We ran r2SCAN meta-GGA on the (001) surface plane of monoclinic ZnWO4 (10.0 Å film) (remark: doubtful: it includes the strain energy of another functional's geometry) and found that its surface energy σ is 1.06 J/m^2.

When H(i)[0] in tetragonal cobalt nickel silicide CoNiSi4 (space group P4/mmm, #123) (24-atom cell, from the pure elements) is calculated with RPBE (remark: doubtful: it includes the strain energy of another functional's geometry), the ΔEf is 1.35 eV.

We ran PBE+D3(BJ) on the (11-20) surface plane of rhombohedral rubidium lutetium selenide RbLuSe2 (space group R-3m, #166) (4.2 Å film) and found that its ionization potential (IP) is 4.97 eV.

We ran rev-vdW-DF2 on α-SnSe and found that its lattice constant a is 11.68 angstrom, its b is 4.208 angstrom, its c lattice constant is 4.434 angstrom, its density ρ is 6.027 g/cm³, its average nearest-neighbor distance is 2.778 angstrom and its mean layer spacing is 5.839 angstrom. In the lab, SnSe (Pnma) shows a = 11.48 Å (orthorhombic Pnma, Pnma setting, powder X-ray diffraction, on the paper's own axes) and a density of 6.179 g/cm³.